Simulation summary

AlSb (space group F-43m); PBE; G_VRH: 28.75 GPa; Young's modulus (Voigt–Reuss–Hill average): 72.25 GPa; c11: 76.48 GPa; c12: 35.94 GPa; c44: 36.34 GPa [observed: shear modulus 31.9 GPa, Young's modulus 83 GPa (polycrystal, 298 K), C11 87.7 GPa, C12 44.2 GPa (ZnS type, single crystal, adiabatic), C44 41.6 GPa (cubic ZnS structure)]
Sr2HfSnO6 (space group P4/mbm); HSE06@PBE; calculated smallest direct gap: 4.309 eV
ordered Sn2.5Ge0.5Pb2 (space group Imm2); LDA; volume: 34.6 Å^3/atom
LaYAl2O6 (space group I-42m), at p = 12 GPa; r2SCAN; calculated smallest direct gap: 4.252 eV